Q: What does r2SCAN, from the optical spectrum give for Pd₄Nb₅As₄ (I4/m)?
A: The intraband plasma frequency is 2.42 eV.

Q: What does HSE06 give for SnNa₂GeBr₆ (R3)?
A: The calculated Eg is 3.13 eV.

Q: What does HSE06 give for Hf2TiSiO8 (I-4)?
A: The calculated smallest direct gap is 5.26 eV.

Task: estimate the r2SCAN+rVV10 result for Li6Ca5In4Cl20 (P-3).
Answer: D_calc 2.58 g cm⁻³, formation energy ΔEcp relative to the most competing phases 43 meV per atom and cohesive energy 3.77 eV/atom

Experiment gives NaSbTe2 (alloy, Fm-3m) a band gap of 0.47 eV.
Task: estimate the HSE06 result for NaSbTe₂ (R-3m).
Answer: calculated Eg 1.13 eV

Q: What does r2SCAN give for Sr₃Li₇Si₂ (P-3m1)?
A: The D_calc is 1.85 g cm⁻³ and the cohesive energy is 2.31 eV/atom.

Q: What does r2SCAN give for TaAgOCl₄ (C2/m)?
A: The electronic dielectric constant is 4.21.

Task: estimate the HSE06 result for SrGa2Br5Cl (P212121).
Answer: calculated Eg 4.45 eV

Task: estimate the r2SCAN, of the electrons alone, at long wavelengths result for ThSe2 (P21/m).
Answer: index of refraction 2.711 and n_max − n_min 0.141

Task: estimate the PBEsol result for Zr₅Sb₃As (P6₃/mcm).
Answer: mean linear thermal expansion coefficient at 300 K (full QHA, PBEsol) 11.0 ×10⁻⁶ K⁻¹, degree of compensation of positive thermal expansion by NTE modes at T = 300 K, calculated with PBEsol 0.0 % and mismatch of mean αL(300–1000 K) with 8 × 10⁻⁶ K⁻¹ (DFT-PBEsol) 2.9 ×10⁻⁶ K⁻¹

Q: What does r2SCAN give for TlY₂Ge₂ (P4/mbm)?
A: The D_calc is 7.45 g cm⁻³, the formation energy ΔEcp relative to the most competing phases is 56 meV per atom, the cohesive energy is 4.34 eV/atom and the total DOS at the Fermi energy is 0.37 per eV per atom.

Q: What does r2SCAN+rVV10 give for BiMg₂I (P-3m1)?
A: The energy separation between the highest and second-highest valence bands at the VBM k-point is 0.00 eV, the smallest splitting between the lowest and next conduction bands near the conduction band minimum is 0.07 eV, the smallest energy separation to the next band among states near the valence band maximum is 0.00 eV and the electron DOS effective mass m*_DOS (limited) is 1.29 m_e.

Q: What does Boltzmann equation in PET-MAD, on a structure that the potential relaxed and DFT didn't give for monoclinic NbYO₄ (temperature: 600)?
A: The fractional contribution of the wave-like channel to κph at T = 600 K from the BTE using a machine-learning potential (MLP) is 25 %, the relative weight of the four-phonon channel in the scattering of phonons that carry heat, from MLIP-based Boltzmann transport at 600 K is 13 % and the Λ at κ_cum/κL = 0.5 (MLP-based phonon BTE, 600 K) is 4.8 nm.

Q: What does Boltzmann equation in r2SCAN+rVV10, with Cd's mass set to 24.3 give for Tb2CdO2Cl4 (P-3m1) (temperature: 300, mass of: Cd, mass: 24.3)?
A: The wave-like tunneling fraction of the lattice thermal conductivity at 300 K from the Boltzmann transport equation in r2SCAN with the mass of one element altered is 1 %, the relative weight of four-phonon processes in the scattering of heat-conducting phonons at 300 K after changing the mass of one atomic species (r2SCAN Boltzmann transport) is 8 % and the phonon MFP at 50% κL accumulation at 300 K from the r2SCAN BTE with the atomic mass of one element modified is 37.2 nm.

Q: What does HSE06 give for Ti₂BiAgO₆ (R3)?
A: The electronic dielectric constant is 5.76, the frequency of the lowest Γ-point optical mode is 65 cm-1 and the highest optical phonon frequency for q → 0 including the nonanalytic term is 841 cm-1.

Q: What does r2SCAN give for RbSb₃O₄I₂ (P1)?
A: The D_calc is 4.66 g cm⁻³, the formation energy ΔEcp relative to the most competing phases is 72 meV per atom and the cohesive energy is 3.48 eV/atom.